Calculated properties

DFT-PBEsol run on In3Ga2AlP6 (space group P3m1), biaxially strained by -2.4% in the (0001) plane finished: lattice constant a = 3.908 Å, cell length c = 19.93 Å, ρ_calc = 4.389 g/cm3, mean nearest-neighbour (NN) spacing = 2.394 Å, minimum first-shell coordination distance d_min of Ga = 2.339 Å, maximum distance from Ga to its first-shell neighbors = 2.382 Å
DFT-PBE run on Cu4SbAs (space group P4mm), +2.25% biaxial strain in the (001) plane finished: lattice constant a = 4.022 Å, cell length c = 5.918 Å, ρ_calc = 7.820 g/cm3, mean nearest-neighbour (NN) spacing = 2.539 Å, minimum first-shell coordination distance d_min of Cu = 2.532 Å, maximum distance from Cu to its first-shell neighbors = 2.846 Å
DFT-PBEsol run on tetragonal WO3 (space group P4/ncc), +3% uniaxial strain along [110] finished: lattice constant a = 5.388 Å, cell length c = 7.772 Å, ρ_calc = 6.827 g/cm3, mean nearest-neighbour (NN) spacing = 1.848 Å, minimum first-shell coordination distance d_min of O = 1.781 Å, maximum distance from O to its first-shell neighbors = 1.930 Å; vs measured: unstrained WO3 (P21/c): density = 7.16 g/cm³; unstrained WO3 (P4/ncc): a = 5.288, c = 7.863 Å (diffraction)
DFT (r2SCAN) run on KGaO2 (space group Fd-3m), at 5 GPa finished: lattice constant a = 8.197 Å, ρ_calc = 3.397 g/cm3, mean nearest-neighbour (NN) spacing = 2.181 Å, mean K-site bond distance (CN = 20) = 3.459 Å; vs measured: KGaO2 (Pbca) at ambient pressure: density = 3.78 g/cm³
DFT-PBE run on VNI (space group Cmmm), at 6 GPa finished: lattice constant a = 6.403 Å, lattice parameter b = 9.858 Å, cell length c = 3.108 Å, ρ_calc = 6.494 g/cm3, mean nearest-neighbour (NN) spacing = 2.185 Å, mean I-site bond distance (CN = 3) = 2.703 Å
DFT-PBEsol run on Nb3MoO8 (space group C222), under uniaxial strain of +0.75% in the [001] direction finished: lattice constant a = 5.626 Å, lattice parameter b = 8.569 Å, cell length c = 5.707 Å, ρ_calc = 6.068 g/cm3, mean nearest-neighbour (NN) spacing = 1.984 Å, minimum first-shell coordination distance d_min of O = 1.944 Å
DFT-PBE run on MnBi (space group P63/mmc), no spin finished: lattice constant a = 4.359 Å, cell length c = 4.772 Å, ρ_calc = 11.16 g/cm3, mean nearest-neighbour (NN) spacing = 2.586 Å; vs measured: MnBi (NiAs type, P63/mmc): a = 4.28, c = 6.11 Å; MnBi (low-temperature phase (LTP), P63/mmc): density = 9.013 g/cm³ (calculated from unit cell)
DFT-PBEsol run on HfZr3O8 (space group I-42m), +1% uniaxial strain along [110] finished: lattice constant a = 5.071 Å, cell length c = 10.32 Å, ρ_calc = 7.260 g/cm3, mean nearest-neighbour (NN) spacing = 2.068 Å, minimum first-shell coordination distance d_min of Zr = 2.069 Å, maximum distance from Zr to its first-shell neighbors = 2.090 Å
PBE+U run on In3Mn2FeO9 (space group Cmc21) finished: lattice constant a = 10.27 Å, lattice parameter b = 5.926 Å, cell length c = 12.02 Å
PBE+D3(BJ) run on CuO (space group P63/mmc) finished: lattice constant a = 3.205 Å, cell length c = 17.00 Å, ρ_calc = 5.242 g/cm3, mean nearest-neighbour (NN) spacing = 1.851 Å, minimum first-shell coordination distance d_min of O = 1.850 Å, maximum distance from O to its first-shell neighbors = 1.851 Å; vs measured: CuO (monoclinic, C2/c): density = 6.45 g/cm³ (293 K)
DFT-PBE run on Ag5InSn2 (space group Pmm2), at 4 GPa finished: lattice constant a = 4.832 Å, lattice parameter b = 6.210 Å, cell length c = 5.206 Å, ρ_calc = 9.479 g/cm3, mean nearest-neighbour (NN) spacing = 2.955 Å, minimum first-shell coordination distance d_min of In = 2.944 Å
DFT-PBEsol run on Ti2NbVO8 (space group Cmm2), at 12 GPa finished: lattice constant a = 6.420 Å, lattice parameter b = 6.441 Å, cell length c = 5.851 Å, ρ_calc = 5.046 g/cm3, mean nearest-neighbour (NN) spacing = 1.926 Å, minimum first-shell coordination distance d_min of Nb = 1.952 Å
DFT-PBE run on Tm4Mn12Ge (space group Im-3m) finished: lattice constant a = 8.231 Å
DFT (r2SCAN) run on SrZn2Sb2 (space group P-3m1) finished: lattice constant a = 4.513 Å, cell length c = 7.743 Å, ρ_calc = 5.617 g/cm3, mean nearest-neighbour (NN) spacing = 2.837 Å; vs measured: a = 4.5, c = 7.716 Å (polycrystal, powder X-ray diffraction)
DFT-PBE run on LaNi9In2 (space group P4/mbm) finished: lattice constant a = 8.307 Å, cell length c = 4.874 Å; vs measured: a = 8.339, c = 4.877 Å (YNi9In2 type)
PBE+U run on Sr2MnPt2O7 (space group P-421m) finished: lattice constant a = 8.029 Å, cell length c = 5.866 Å
DFT-PBE run on rock-salt ScN (space group Fm-3m) finished: lattice constant a = 4.506 Å, ρ_calc = 4.280 g/cm3, mean nearest-neighbour (NN) spacing = 2.253 Å; vs measured: a = 4.502 Å (rocksalt), density = 4.21 g/cm³ (cubic, theoretical (fully dense) density)
DFT-PBE run on R-phase BiFeO3, biaxially strained by +2% in the (0001) plane finished: lattice constant a = 5.733 Å, cell length c = 13.84 Å, ρ_calc = 7.914 g/cm3, mean nearest-neighbour (NN) spacing = 2.033 Å, minimum first-shell coordination distance d_min of Bi = 2.296 Å, maximum distance from Bi to its first-shell neighbors = 2.547 Å; vs measured: unstrained BiFeO3 (R3c): density = 8.38 g/cm³ (bulk); unstrained BiFeO3 (rhombohedrally distorted perovskite R3c): a = 5.58, c = 13.9 Å
rev-vdW-DF2 run on MnI2 (space group P-3m1), at 8 GPa (remark: not the ground state) finished: lattice constant a = 3.860 Å, cell length c = 6.195 Å, ρ_calc = 6.412 g/cm3, mean nearest-neighbour (NN) spacing = 2.778 Å, minimum first-shell coordination distance d_min of I = 2.778 Å, maximum distance from I to its first-shell neighbors = 2.778 Å; vs measured: MnI2 (CdI2 type, P-3m1) at ambient pressure: a = 4.17 Å; MnI2 (hexagonal, P-3m1) at ambient pressure: density = 5.04 g/cm³ (298 K)
DFT (r2SCAN) run on Si4GeSn3 (space group P2) finished: lattice constant a = 5.863 Å, lattice parameter b = 5.919 Å, cell length c = 5.876 Å, ρ_calc = 4.406 g/cm3, mean nearest-neighbour (NN) spacing = 2.487 Å, cell angle beta (conventional cell) = 90.35 deg
rev-vdW-DF2 run on B2NP (space group P-6m2) finished: lattice constant a = 2.920 Å, cell length c = 6.648 Å, ρ_calc = 2.253 g/cm3, mean nearest-neighbour (NN) spacing = 1.686 Å
DFT-PBEsol run on Cd2Zn2S3Se (space group P3m1), biaxially strained by +1.5% in the (0001) plane finished: lattice constant a = 4.055 Å, cell length c = 13.03 Å, ρ_calc = 4.750 g/cm3, mean nearest-neighbour (NN) spacing = 2.433 Å, minimum first-shell coordination distance d_min of Zn = 2.314 Å, maximum distance from Zn to its first-shell neighbors = 2.466 Å
DFT-PBE run on NbWV2O8 (space group P2/m), under uniaxial strain of -0.75% in the [100] direction finished: lattice constant a = 4.712 Å, lattice parameter b = 2.938 Å, cell length c = 9.535 Å, ρ_calc = 6.373 g/cm3, mean nearest-neighbour (NN) spacing = 1.970 Å, minimum first-shell coordination distance d_min of O = 1.932 Å
PBE+D3(BJ) run on MgTiO3 (space group P4mm) finished: lattice constant a = 3.700 Å, cell length c = 4.552 Å, ρ_calc = 3.202 g/cm3, mean nearest-neighbour (NN) spacing = 1.881 Å; vs measured: MgTiO3 (R-3): density = 3.91 g/cm³ (298 K)
DFT-PBE run on Mg4Zn3O7 (space group R3m) finished: lattice constant a = 3.033 Å, cell length c = 51.91 Å, ρ_calc = 4.882 g/cm3, mean nearest-neighbour (NN) spacing = 2.134 Å, minimum first-shell coordination distance d_min of O = 2.118 Å, maximum distance from O to its first-shell neighbors = 2.170 Å
PBE+D3(BJ) run on NbW3Se8 (space group Pmm2) finished: lattice constant a = 3.317 Å, lattice parameter b = 12.65 Å, cell length c = 5.746 Å, ρ_calc = 8.785 g/cm3, mean nearest-neighbour (NN) spacing = 2.542 Å, minimum first-shell coordination distance d_min of Se = 2.532 Å
DFT-PBEsol run on ScAl3O6 (space group R3) finished: lattice constant a = 4.930 Å, cell length c = 13.26 Å, ρ_calc = 3.960 g/cm3, mean nearest-neighbour (NN) spacing = 1.893 Å
DFT (r2SCAN) run on Pd5TlAs (space group P4/mmm) finished: lattice constant a = 4.037 Å, cell length c = 7.116 Å, ρ_calc = 11.62 g/cm3, mean nearest-neighbour (NN) spacing = 2.600 Å, minimum first-shell coordination distance d_min of Pd = 2.499 Å, maximum distance from Pd to its first-shell neighbors = 2.902 Å; vs measured: a = 4.001, c = 7.043 Å (powder XRD)
DFT-PBE run on CuGaSSe (space group P3m1), biaxially strained by -1% in the (11-20) plane finished: lattice constant a = 3.919 Å, cell length c = 6.348 Å, ρ_calc = 4.755 g/cm3, mean nearest-neighbour (NN) spacing = 2.345 Å, minimum first-shell coordination distance d_min of Ga = 2.377 Å, maximum distance from Ga to its first-shell neighbors = 2.473 Å
DFT-PBEsol run on B2 NiMn (space group Pm-3m), at 1.5 GPa finished: lattice constant a = 2.861 Å, ρ_calc = 8.056 g/cm3, mean nearest-neighbour (NN) spacing = 2.478 Å, mean Mn-site bond distance (CN = 8) = 2.478 Å; vs measured: NiMn (Pm-3m) at ambient pressure: a = 2.98 Å (diffraction)
DFT-PBE run on cubic ZrO2 (space group Fm-3m) finished: lattice constant a = 5.122 Å, ρ_calc = 6.092 g/cm3, mean nearest-neighbour (NN) spacing = 2.218 Å, minimum nearest-neighbour distance for Zr = 2.218 Å; vs measured: a = 5.08 Å (fluorite), density = 6.09 g/cm³ (cubic fluorite)
DFT-PBEsol run on K2TaNbO6 (space group Amm2) finished: lattice constant a = 7.960 Å, lattice parameter b = 5.656 Å, cell length c = 5.663 Å, ρ_calc = 5.835 g/cm3, mean nearest-neighbour (NN) spacing = 2.110 Å